Q: What does WC give for rock salt indium nitride?
A: The density of states within about 0.2 eV of the Fermi level is 0.048 states/eV per atom.

Q: What does PBE give for tetragonal Ru2TaTi (P4/mmm) (+2% strain applied along the [001] axis)?
A: The lowest optical phonon at the zone centre (negative if imaginary) is 113.2 cm⁻¹.

Task: estimate the r²SCAN+D3(BJ) result for chalcopyrite-type zinc germanium phosphide.
Answer: mean electron effective mass 0.36 m_e

Q: What does PBE give for half-Heusler PtTiGe (F-43m) (+1.6% biaxial strain parallel to (001), zero out-of-plane strain)?
A: The calculated band gap is 0.8 eV.

Task: estimate the PET-OMat-S (machine-learned potential) result for ZnMnSSe (R3m).
Answer: shear modulus (Hill average) 25.15 GPa, Young's modulus (Hill average) 67.25 GPa, elastic constant C11 104.3 GPa, elastic constant C12 46.47 GPa, elastic constant C13 47.60 GPa and elastic constant C33 130.8 GPa

Task: estimate the r²SCAN+rVV10 result for Ge4S6TeSe (Pm) (remark: doubtful: it includes the strain energy of another functional's geometry).
Answer: formation energy -0.2 eV/atom

Q: What does PBEsol give for orthorhombic IrCo3Si8 (Cmmm)?
A: The density of states within about 0.4 eV of the Fermi level is 0.333 states/eV per atom.

Task: estimate the PET-MAD-S 1.6 (machine-learned potential) result for PbCdSSe (P3m1) (+1% uniaxial strain along [11-20]).
Answer: energy relative to the unstrained cell 0.376 meV/atom and uniaxial stress, positive in tension 0.503 GPa

Task: estimate the PBE result for monoclinic TaZrSi2 (P21/m) (-2.4% [001] uniaxial strain, lateral dimensions fixed).
Answer: density of states within about 0.2 eV of the Fermi level 0.447 states/eV per atom, energy relative to the unstrained cell 7.864 meV/atom and uniaxial stress, positive in tension -6.611 GPa

Task: estimate the r²SCAN+rVV10 result for trigonal Sn6C5Ge (P3m1).
Answer: volume 18 Å³/atom

Task: estimate the MACE-MPA-0 (machine-learned potential) result for MgGeN2 (P3m1) (+3% uniaxial strain along [0001]).
Answer: volume 13 Å³/atom

Q: What does GW (G₀W₀@PBE) give for orthorhombic AlGaInP3 (Imm2)?
A: The calculated band gap is 2.1 eV.

Task: estimate the vdW-DF-cx result for ST12 germanium.
Answer: shear modulus (Hill average) 48.73 GPa, Young's modulus (Hill average) 116.1 GPa, Poisson's ratio (Hill average) 0.192, Vickers hardness (empirical estimate) 7.359 GPa and longitudinal speed of sound in a polycrystal 4.764 km/s
In the lab, Ge (Fd-3m) shows a shear modulus of 55.3 GPa, a Young's modulus of 131.6 GPa (isotropic aggregate from single-crystal elastic data), a microindentation hardness of 7.644 GPa and a longitudinal speed of sound of 5.41 km/s. In the lab, Ge (cubic, Fd-3m) shows a Poisson's ratio of 0.278.

Q: What does MACE-MPA-0 (machine-learned potential) give for trigonal SnZrHfPb3O9 (P3m1)?
A: The lowest optical phonon at the zone centre (negative if imaginary) is 24.52 cm⁻¹.

Q: What does HSE06 give for rhombohedral Hg2STe (R3m)?
A: The calculated band gap is 0.0 eV.

Q: What does MACE-MPA-0+D3(BJ) (machine-learned potential) give for tetragonal In2PN (P-4m2) (remark: without LO-TO splitting)?
A: The highest zone-center phonon frequency is 429 cm-1.

Task: estimate the PBEsol result for tetragonal Ru2CaSrO6 (I-42m) (+3% strain applied along the [110] axis).
Answer: volume 12 Å³/atom

Q: What does PET-OMAD-S (machine-learned potential) give for PbGe2SiO8 (Cmm2)?
A: The volume is 10 Å³/atom.

Task: estimate the r2SCAN result for orthorhombic Ti2ScKO6 (Amm2) (remark: doubtful: it includes the strain energy of another functional's geometry).
Answer: formation energy -3.2 eV/atom

Task: estimate the r²SCAN+rVV10 result for tetragonal Ru2PbSrO6 (I-42m) (remark: doubtful: it includes the strain energy of another functional's geometry).
Answer: formation energy -1.6 eV/atom

Task: estimate the Stillinger-Weber (force field) result for Cd4ZnTe5 (Imm2) (-1.5% biaxial strain in the (001) plane).
Answer: energy relative to the unstrained cell 3.074 meV/atom and mean in-plane stress, positive in tension -1.012 GPa

Task: estimate the SevenNet-l3i5 (machine-learned potential) result for InGa2Al2P5 (Imm2).
Answer: formation energy -0.5 eV/atom

Q: What does PET-OMAD-S (machine-learned potential) give for Sn2GeSi (R3m)?
A: The elastic constant C44 is 17.70 GPa, the Poisson's ratio (Hill average) is 0.332, the Vickers hardness (empirical estimate) is 2.859 GPa, the longitudinal speed of sound in a polycrystal is 3.850 km/s, the transverse speed of sound in a polycrystal is 1.930 km/s and the elastic Debye temperature is 213.2 K.

Q: What does RPBE give for tetragonal PtFe2Ru (P4/mmm) (remark: not the ground state)?
A: The net magnetic moment is 1.9 μB/atom.